| Formula | Symmetry | System | Functional | Remark | Result | measured |
|---|---|---|---|---|---|---|
| AuCu3-type ThSn₃ | - | -2% isotropic strain within the (001) plane | rSCAN | - | average volume per atom 26 A^3/atom | unstrained ThSn3 (Pm-3m): volume 26.31 Å³/atom (diffraction) |
| ordered Cd₀.₂₅Hg₀.₂₅Zn₀.₅Te | No. 8 | uniaxially strained by +2% along [010] | PBE | - | computed band gap 0.3 eV | - |
| RuWMo₂ | No. 225 | lattice fixed to that of NbWMo₂ | PBE | - | Debye temperature derived from elastic moduli 318.5 K | - |
| Cd5ZnSSe5 | Pm | - | PBE0@PBE | - | computed smallest direct gap 2.099 eV | - |
| TiCrCSi | R3m | - | PBEsol | - | lattice constant a 2.926 Å; c-axis length 18.74 Å; calculated density 5.017 g/cm3; average nearest-neighbour interatomic distance 2.133 Å | - |
| La₂NiAlO₆ | No. 123 | - | r²SCAN | - | density of electronic states g(E) within roughly 0.2 eV on either side of the Fermi level 0.116 states/eV per atom; degree of spin polarisation around EF -9.93 % | - |
| CoNiAl₂ | No. 63 | - | PBE | - | longest center-to-vertex distance in the Al coordination polyhedron 2.899 Å | - |
| Sr₂AlNbO₆ (strontium aluminum niobate) | No. 123 | (100) biaxial strain, ε∥ = -3%, ε⊥ = 0 | B3LYP | - | computed smallest direct gap 2.579 eV | - |
| ordered Sn₀.₅Ge₀.₅Se | No. 6 | - | PET-OMat-S (machine-learned potential) | - | ΔHf -0.3 eV per atom | - |
| PrBi₂O₄I | No. 123 | under 12 GPa | PBEsol | - | lattice constant a 3.875 Å; c-axis length 8.625 Å; calculated density 9.613 g/cm3; average nearest-neighbour interatomic distance 2.375 Å; shortest bond length from Bi to its first coordination sphere 2.219 Å; longest center-to-vertex distance in the Bi coordination polyhedron 2.219 Å | PrBi2O4I (P4/mmm) at ambient pressure: a = 3.969, c = 9.619 Å (diffraction) |
| α-PbO | P4/nmm | - | vdW-DF2 | - | maximum phonon frequency at Γ (simulation cell) 365.7 1/cm | - |
| TaSiC₂ | No. 186 | - | PW91 | - | ΔHf 0.1 eV per atom | - |
| ordered Si₀.₁₂₅Ge₀.₈₇₅ | No. 25 | +1% isotropic strain within the (100) plane | PBE | - | lattice constant a 4.039 Å; lattice parameter b 8.202 Å; c-axis length 5.763 Å; calculated density 4.666 g/cm3; average nearest-neighbour interatomic distance 2.478 Å; shortest bond length from Ge to its first coordination sphere 2.456 Å | - |
| Sn2Pt2S7Se | Cm | - | PBEsol | - | ΔHf -0.4 eV per atom | - |
| CdSnSbBi | R3m | - | PBE | - | density of electronic states g(E) within roughly 0.2 eV on either side of the Fermi level 0.192 states/eV per atom; ⟨vF⟩ 4.542 10⁵ m/s | - |
| Mn2NiPdSb2 | R3m | - | RPBE | - | total magnetic moment per atom 1.3 μB per atom | - |
| Ge₂CO₂ | No. 119 | - | PBE+D3(BJ) | - | static dielectric constant ε0 9 | - |
| TiRu₃O₈ | No. 71 | -0.8% isotropic strain within the (001) plane | PET-OMat-S (machine-learned potential) | - | average volume per atom 11 A^3/atom | - |
| CaEuAl₈ | No. 65 | - | PET-OMat-S (machine-learned potential) | without LO-TO splitting | highest-frequency Γ mode without LO–TO splitting 387 1/cm | - |
| In4P3As | Cm | +1% biaxial strain in the (001) plane | rSCAN | - | average volume per atom 27 A^3/atom | - |
| CuScSiO₄ | No. 24 | under 3 GPa | SCAN | - | computed smallest direct gap 1.767 eV | - |
| CoCl₂ (cobalt dichloride) | No. 12 | - | vdW-DF-cx | - | total magnetic moment per atom 0.0 μB per atom | - |
| GeBiSbTe₄ | No. 160 | - | rev-vdW-DF2 | - | ΔHf -0.1 eV per atom | - |
| double perovskite barium yttrium niobate | - | -2% isotropic strain within the (111) plane | PBEsol | - | average volume per atom 15 A^3/atom | unstrained Ba2YNbO6 (Fm-3m): volume 14.99 Å³/atom (diffraction) |